an optimally tuned hybrid (PBE-based, with a spin-orbit correction) gives Lu2HgF8 [Cm, No. 8] a calculated difference between the minimum direct gap and the fundamental gap with the optimally tuned hybrid functional of 0.15 eV.
r2SCAN+U predicts that Na4Ni2Sn5O14 [C2, No. 5] has a formation enthalpy of -1.83 eV atom⁻¹.
r²SCAN gives Sr2CdPb [Fm-3m, No. 225] a modulus of rigidity of 23.6 GPa and a modulus of elasticity in tension of 56 GPa.
r2SCAN+U predicts that CoO [Cm] has a formation enthalpy of -1.20 eV atom⁻¹. Experimentally, CoO (cubic, Fm-3m) has a formation enthalpy of -1.24 eV/atom (298 K).
r²SCAN gives Sr3Si2As4 [C2/c, No. 15] a V/N of 27.1 Å3/atom. Measurements on it find a volume of 26.78 Å³/atom (diffraction).
r²SCAN predicts that KBaTa2S6 [P-3] has a total magnetic moment per atom of 0.00 μB/atom.
r2SCAN+rVV10 gives Fe4I2Cl13 [P-1, No. 2] a largest local moment of 3.95 μ_B, a J_s of 0.00 T, a magnitude of the spin polarisation P at the Fermi energy of 0.0 % and an energy of the lowest non-ferromagnetic order relative to the ferromagnetic state of -3 meV per magnetic atom.
G₀W₀@r2SCAN gives BaSi5PN9 [Cm, No. 8] a calculated smallest vertical QP gap minus fundamental QP gap (G₀W₀ without e–h interaction) of 0.27 eV.
r²SCAN gives NiMnI2 [R3m, No. 160] (remark: the magnetic order is undecided) a total magnetic moment per atom of 0.00 μB/atom.
r2SCAN+rVV10 gives K2Ti(BO3)2 [R-3m, No. 166] a modulus of rigidity of 42 GPa and a modulus of elasticity in tension of 110 GPa.
r²SCAN gives U2C2As [C2/m, No. 12] a largest local moment of 1.62 μ_B, a J_s of 0.00 T, a magnitude of the spin polarisation P at the Fermi energy of 0.0 % and an energy of the lowest non-ferromagnetic order relative to the ferromagnetic state of -68 meV per magnetic atom.
PBEsol gives K6MgBi3 [P63/mmc] a total magnetic moment per atom of 0.00 μB/atom.
r2SCANh predicts that Lu3TaO7 [P-1] has a V/N of 12.6 Å3/atom.
r²SCAN predicts that HfFe2Ge2 [I4/mmm, No. 139] has a total magnetic moment per atom of 0.00 μB/atom.
PBE gives CsCuS [Pnma, No. 62] a mass density of 3.43 g/cm³, a formation energy with respect to competing phases of -28 meV atom⁻¹ and a cohesive energy per atom of 3.21 eV atom⁻¹.
r²SCAN gives AgCuF4 [P-1, No. 2] a mass density of 5.17 g/cm³ and a cohesive energy per atom of 3.28 eV atom⁻¹.
r²SCAN predicts that TlCuThSe3 [Cmcm, No. 63] has a V/N of 27.8 Å3/atom. In the lab, TlCuThSe3 (Cmcm) shows a volume of 26.79 Å³/atom (100 K, diffraction).
r²SCAN gives Na2S [P42/mmc] a mass density of 1.86 g/cm³, a formation energy with respect to competing phases of 382 meV atom⁻¹ and a cohesive energy per atom of 2.59 eV atom⁻¹. As measured, Na2S (Fm-3m) has a density of 1.86 g/cm³ (printed as specific gravity) and a cohesive energy of 2.94 eV per atom (heats of formation).
PBE gives LiPt3O4 [Pm-3n, No. 223] a total magnetic moment per atom of 0.00 μB/atom.
r2SCAN+rVV10 gives CsLi2AsS4 [I-42m, No. 121] a calculated electronic band gap of 2.14 eV.
HSE06 predicts that RbAuSe [Cmcm, No. 63] has a calculated electronic band gap of 2.65 eV.
r²SCAN gives copper(II) chloride (CuCl2) [Pbca, No. 61] a mass density of 3.34 g/cm³, a formation energy with respect to competing phases of 32 meV atom⁻¹ and a cohesive energy per atom of 2.89 eV atom⁻¹. As measured, CuCl2 (C2/m) has a cohesive energy of 2.85 eV per atom (heats of formation). As measured, CuCl2 (phase not stated) has a density of 3.4 g/cm³ (monoclinic).
r²SCAN predicts that PdWO4 [C2/c, No. 15] has a V/N of 13.4 Å3/atom.
r2SCAN+rVV10 predicts that CoPO3F [P63mc] has a calculated electronic band gap of 1.63 eV.
r2SCAN+rVV10 predicts that TlAuS2 [C2/c, No. 15] has a modulus of rigidity of 8 GPa and a modulus of elasticity in tension of 23 GPa.
r²SCAN gives ordered Ba0.75Sr0.25O [Pm-3m, No. 221] a formation enthalpy of -2.78 eV atom⁻¹.
r²SCAN predicts that CsTl4Cl5 [R-3m, No. 166] has a formation enthalpy of -1.36 eV atom⁻¹.
HSE06 gives Na4BeP2 [R-3m, No. 166] a calculated minimum direct energy gap of 1.80 eV.
r²SCAN predicts that Yb2Al4O [P-6m2, No. 187] has a total magnetic moment per atom of 0.00 μB/atom.
r²SCAN predicts that lithium aluminate (LiAlO2) [C2/m, No. 12] has a calculated minimum direct energy gap of 7.14 eV.
r²SCAN predicts that LiCuO [I4/mmm, No. 139] has a mass density of 4.27 g/cm³ and a cohesive energy per atom of 4.07 eV atom⁻¹.
r²SCAN predicts that MoP2O7 [P2_1, No. 4] has a mass density of 3.21 g/cm³, a formation energy with respect to competing phases of 28 meV atom⁻¹ and a cohesive energy per atom of 5.44 eV atom⁻¹.